DFT results

* CoMn$_2$Si$_3$ in P3, No. 143: DFT (r2SCAN) (remark: the magnetic order is undecided) largest atomic moment 2.33 μB
* RuSn$_2$Se$_6$ in C2/m, No. 12: r²SCAN+rVV10 volume 24 Å³ per atom
* ZnBe4Te5 in I-4: r²SCAN+rVV10 net moment 0.0 μB per atom
* WSe$_2$(001) slab in Pnma, No. 62: DFT (r2SCAN) surface energy 0.0 J/m²
* ZrV2O6 in I4/mmm: r²SCAN+U energy of formation -2.8 eV per atom
* MnKAs in P4/nmm, No. 129: r²SCAN+rVV10 net moment 0.0 μB per atom
* Hf$_2$SiN$_4$ in Pmma, No. 51: DFT (r2SCAN) net moment 0.0 μB per atom
* Mn$_2$O$_5$P in C2/c, No. 15: hybrid DFT (HSE06) net moment 0.1 μB per atom
* MgCN2 in I-42d: DD-RSH-CAM calculated excess of the least direct gap over the band gap by DD-RSH-CAM 0.29 eV
* WNbGaS$_5$ in Pm, No. 6: r²SCAN+rVV10 calculated band gap 0.0 eV
* In2O3 in R-3, no spin: r²SCAN+U volume 13 Å³ per atom [experiment: In2O3 (R-3c): volume = 12.61 Å³/atom (diffraction)]
* Mn$_4$SiO$_{10}$ in P4$_2$/m, No. 84: r²SCAN+U shear modulus 139 GPa, Young's modulus 354 GPa